First-principles data

Task: estimate the PBE result for K₂EuPt₂ (P3̄m1, no. 164).
Answer: volume per atom 31 A^3/atom

Task: estimate the VASP (PBEsol with hybrid band edges) result for GaAs with an AlAs content of 35% and beryllium doping of 10^18.1 cm⁻³, for a growth temperature of 600 °C and an anion share of 0.42.
Answer: log10 of the p-type carrier density in 1/cm³ 17.97, acceptor transition level relative to the VBM 0.0373 eV, base-10 logarithm of the compensating charge per cubic centimeter 14.12 and thermodynamic supersaturation -0.231 eV

Task: estimate the PBEsol result for 8 µm of 2H-GaN, doped to 2e15 cm⁻³.
Answer: energy relative to the constituent binaries 0.0 meV/atom

Task: estimate the r2SCAN result for Ca2BeH6 (Fm-3m).
Answer: energy above the convex hull of competing phases 53 meV/atom

Task: estimate the r2SCAN result for GdCuO2 (R-3m).
Answer: density ρ 6.56 g/cc, energy above the convex hull of competing phases 21 meV/atom and E_coh 5.90 eV per atom

Task: estimate the r2SCAN+rVV10 result for Cs₂TeI₄ (P4/mmm, no. 123).
Answer: heat of formation -1.1 eV per atom

Q: What does VASP (PBEsol with hybrid band edges) give for a crystal of Cu₂O grown at anion share 0.8 and a temperature of 750 °C, with potassium doping of 10^18 per cm³?
A: The acceptor transition level relative to the VBM is 0.145 eV and the base-10 logarithm of the compensating charge per cubic centimeter is 18.74.

Q: What does PBE give for ThIr₃B₂ (P6/mmm, no. 191)?
A: The volume per atom is 14 A^3/atom.
In experiments on it, the volume is 13.84 Å³/atom (diffraction).

Q: What does r2SCAN+rVV10 give for a Cu₂CdI₄(101) slab (I4̄2m, no. 121)?
A: The surface energy σ is 0.2 J/m2.

Task: estimate the HSE06 result for KLuS₂ (R3̄m, no. 166).
Answer: computed E_gap 3.3 eV
Measurements on it find an optical gap of 4.03 eV (at room temperature, by photoluminescence excitation, on Eu-doped single-crystalline platelets).

Task: estimate the PBE result for the (0001) surface of CsLi2Pt6 (P-62m) (another cut).
Answer: surface energy σ 0.6 J/m2

Task: estimate the r2SCAN+rVV10 result for KNa₂TaTe₄ (I4̄2m, no. 121).
Answer: computed E_gap 1.1 eV

Task: estimate the r2SCAN result for CsLa₂H₂S₂ (R3̄m, no. 166).
Answer: volume per atom 25 A^3/atom

Q: What does r2SCAN give for Hf3Ru2Au4 (I4/mmm)?
A: The magnetic moment per atom is 0.0 μB per atom.

Q: What does r2SCAN+rVV10 give for ZnGeWO₆ (P312, no. 149)?
A: The volume per atom is 10 A^3/atom.

Q: What does PBE give for the (100) surface of Ni3CdN (Pm-3m) (no spin)?
A: The surface energy σ is 1.2 J/m2.

Q: What does r2SCAN give for SrMgH₄ (Cmc2₁, no. 36)?
A: The magnetic moment per atom is 0.0 μB per atom.

Q: What does r2SCAN give for Zr2Co2PbBi (P-4m2)?
A: The magnetic moment per atom is 0.0 μB per atom.

Q: What does r2SCAN give for Th2N2S (P-3m1)?
A: The heat of formation is -2.3 eV per atom.

Task: estimate the RPBE result for a ThRu₂B₂(111) slab (Fddd, no. 70) (remark: on (111), nearest to B and Ru).
Answer: dissociative adsorption barrier of gas-phase N₂ (RPBE) 0.58 eV, activation barrier E_a for N₂(ads) dissociation calculated with the RPBE functional 1.17 eV, RPBE transition-state energy for N₂ dissociation 0.58 eV and E_ads(dissociated N₂, adjacent fragments, RPBE) -0.73 eV

Task: estimate the r2SCAN+rVV10 result for Rh₂TiTe₄ (C2/m, no. 12).
Answer: magnetic moment per atom 0.0 μB per atom

Task: estimate the PBE result for Th3Ni4 (Immm).
Answer: volume per atom 20 A^3/atom

Task: estimate the r2SCAN result for BaSi2P2ON6 (Pmn21).
Answer: computed E_gap 5.2 eV

Task: estimate the r2SCAN result for GdGaGe (P-6m2).
Answer: volume per atom 21 A^3/atom

Task: estimate the DFT code (LDA) result for the 1:1:1 F/H/N-terminated diamond (111) surface (ε = −1%).
Answer: reaction energy for surface grafting 0.523 eV per site, depth of the valence band maximum below the vacuum level 6.16 eV and electron affinity 2.01 eV

Q: What does r2SCAN give for a Ba₂Pd₆Sb(110) slab (C2/m, no. 12)?
A: The electron work function is 2.5 eV.

Q: What does HSE (33% exact exchange) defect energies in mass action give for GaAs with 32% AlAs, doped with 10^19.5 cm⁻³ Be, grown at 900 °C with anion share 0.65?
A: The log10 of the p-type carrier density in 1/cm³ is 19.46, the log₁₀ solid solubility (cm⁻³) is 19.83 and the thermodynamic supersaturation is -0.150 eV.

Task: estimate the r2SCAN result for fluoborite (Mg₃(BO₃)F₃).
Answer: heat of formation -3.3 eV per atom

Q: What does r2SCAN give for a Li₂BeO₂(112) slab (I4̄2d, no. 122)?
A: The surface energy σ is 0.9 J/m2.

Q: What does HSE06 give for YNbN₂Br₂ (P2/c, no. 13)?
A: The computed lowest direct bandgap is 2.86 eV.

Q: What does optB86b-vdW give for Bi2ZrO4Cl2 (I4/mmm)?
A: The density ρ is 7.34 g/cc and the energy above the convex hull of competing phases is 57 meV/atom.

Q: What does r2SCAN+rVV10 give for ThS₂ (Fm3̄m, no. 225)?
A: The density ρ is 6.67 g/cc, the energy above the convex hull of competing phases is 11 meV/atom and the E_coh is 6.52 eV per atom.
In the lab, ThS2 (Pnma) shows a density of 7.3 g/cm³ (pycnometry) and a cohesive energy of 6.15 eV per atom (heats of formation).